First-principles data

LaFe2Si, (11-20) slab, thickness ≈ 8 Å, indices referred to the ordered cell, Ni substituted for the outermost Fe
functional: HSE12s
magnetic moment per atom: 0.82 μB per atom

(100) VRh surface (Cmmm, No. 65), t_film = 17.3 Å
functional: r²SCAN
surface formation energy: 3.12 J m-2

Pd12In3Sb (P4/mmm, No. 123), neutral antimony-on-indium antisite (SbIn) (site 1 of 2), simulation box of 32 atoms
functional: HISS
near-Fermi-level density of states (DOS, window half-width ≈ 0.4 eV): 0.271 states/eV per atom

Sn3Ge8C3 (Cm), neutral Ge interstitial, 42-atom cell, from the pure elements
functional: HSE
remark: doubtful: it includes the strain energy of another functional's geometry
formation energy: 2.04 eV

Y2GeCl2 (P-3m1, No. 164)
functional: rVV10
lowest optical-branch frequency at the BZ center (negative for an imaginary mode): 97.47 cm⁻¹

ordered Mg0.4Zn0.6O (Imm2, No. 44)
functional: GGA-PBEsol
V/N: 11.8 Å³/atom

La2AgCu (P4/mmm), (110) surface, 13.1 Å film
functional: HISS
calculated band gap: 0.00 eV

Mn4Co3 (R-3), Cd substituting for Mn (next to 6 Co and 2 Mn), 1 in 16
functional: r2SCAN+rVV10
near-Fermi-level density of states (DOS, window half-width ≈ 0.4 eV): 0.876 states/eV per atom
spin polarisation near the Fermi level: 26.82 %
net magnetic moment of the simulation cell (spin only): 63.8 Bohr magnetons
maximum local spin moment: 3.681 Bohr magnetons

CdSn3Se4 (R-3m), (10-10) surface, 6.0 Å film
functional: WC
EA: 4.69 eV

(100) Ca3Mg2In2 surface (Immm, No. 71), t_film = 9.3 Å
functional: GGA-PBEsol
near-Fermi-level density of states (DOS, window half-width ≈ 0.2 eV): 0.700 states/eV per atom

YNi3Zn2 (Cmmm, No. 65), neutral oxygen interstitial (O_{i}), 36-atom host supercell, chemical potentials taken from the elemental phases
functional: r²SCAN
formation energy: -1.64 eV

PdNiGe2 (P2_1/m, No. 11)
functional: OFR2
remark: doubtful: it includes the strain energy of another functional's geometry
E_form: -0.36 eV/atom

BiPS (P1, No. 1)
functional: AFQMC
E_coh: 3.077 eV/atom

Hf2Se (P6_3/mmc, No. 194)
functional: PET-OMat-S (machine-learned potential)
V/N: 21.1 Å³/atom

(110) NiCu3 surface (P4/mmm, No. 123), t_film = 3.5 Å
functional: HISS
workfunction: 4.52 eV

ScCoP (Pnma, No. 62)
functional: GGA-PBEsol
V/N: 13.2 Å³/atom

Ti4Nb4Si5Ge3 (Pm, No. 6), lead substitutional on silicon (PbSi) (site 3 of 5), 1 out of 10
functional: HSE
remark: doubtful: it includes the strain energy of another functional's geometry
substitution energy: 2.38 eV

(001) Pb2CdTe3 surface (Immm, No. 71), t_film = 13.2 Å
functional: r²SCAN
surface formation energy: 0.30 J m-2

Zr2TiGeO8 (C222), Nb substituting for Ti, 1 in 4
functional: r²SCAN
net magnetic moment of the simulation cell (spin only): 1 Bohr magnetons
maximum local spin moment: 0.299 Bohr magnetons

IrIn2O6 (P42/mnm), (001) surface, 9.8 Å film
functional: GGA-PBEsol
remark: doubtful
workfunction: 5.13 eV

double perovskite Ba2MgUO6, strontium substitutional on barium (SrBa), 1 out of 8
functional: r2SCAN+D4
calculated largest spacing between adjacent energy levels near the Fermi level: 2.321 eV
calculated energy gap between occupied and unoccupied states: 2.321 eV

(100) Ba3GeO surface (Pnma, No. 62), t_film = 7.5 Å
functional: HSE
calculated band gap: 0.31 eV
experimental value: bulk Ba3GeO (orthorhombic inverse perovskite, Pnma): band gap 0.58 eV (ceramic, 300 K, diffuse reflectance)

PtAgF4 (Fmmm, No. 69), cadmium substitutional on silver (CdAg), 1 out of 4
functional: GGA-PBEsol
near-Fermi-level density of states (DOS, window half-width ≈ 0.4 eV): 0.924 states/eV per atom

Fe3AlGe (R-3m), (10-11) surface, 4.2 Å film
functional: r²SCAN
near-Fermi-level density of states (DOS, window half-width ≈ 0.2 eV): 0.613 states/eV per atom
spin polarisation near the Fermi level: -18.88 %
maximum local spin moment: 2.738 Bohr magnetons

NbW6CN6 (P3m1, No. 156)
functional: PET-OMat-S (machine-learned potential)
single-crystal elastic constant C44: 102.9 GPa
polycrystalline Poisson's ratio ν (Hill average): 0.314

(010) Sc2Se3 surface (Fddd, No. 70), t_film = 10.7 Å
functional: r²SCAN
calculated direct band gap: 1.223 eV
experimental value: bulk Sc2Se3 (Fddd): band gap 2.13 eV

Fe2RhAu (P4/mmm, No. 123), neutral iron-on-rhodium antisite (FeRh), 32-atom host supercell, chemical potentials taken from the elemental phases
functional: PET-OMat-S (machine-learned potential)
formation energy: 0.43 eV

TaRhCo4 (F-43m, No. 216)
functional: GGA-PBEsol
near-Fermi-level density of states (DOS, window half-width ≈ 0.4 eV): 1.364 states/eV per atom
spin polarisation near the Fermi level: -51.46 %
maximum local spin moment: 1.298 Bohr magnetons

(001) GeO2 surface (Pnma, No. 62), t_film = 12.2 Å
functional: CHGNet 0.3.0 (machine-learned potential)
surface formation energy: 0.79 J m-2

MnAl5 (P-62m, No. 189), neutral manganese vacancy (VMn), 36-atom simulation cell, Mn-rich chemical potentials
functional: PET-OMat-S (machine-learned potential)
formation energy: 2.27 eV

(001) V2MoO6 surface (P4_2/mnm, No. 136), t_film = 16.5 Å
functional: r²SCAN
surface formation energy: 0.48 J m-2

MgZn3Si4N8 (C2, No. 5)
functional: GGA-PBEsol
remark: doubtful: it relaxed to a cell whose proportions differ from the given one's by over 8%
directional harmonic mean hole mass ⟨1/mh*⟩⁻¹: 1.467 m0
ZnSiN2–MgSiN2 mixing energy (I-42d endmembers as reference): -1.312 meV/atom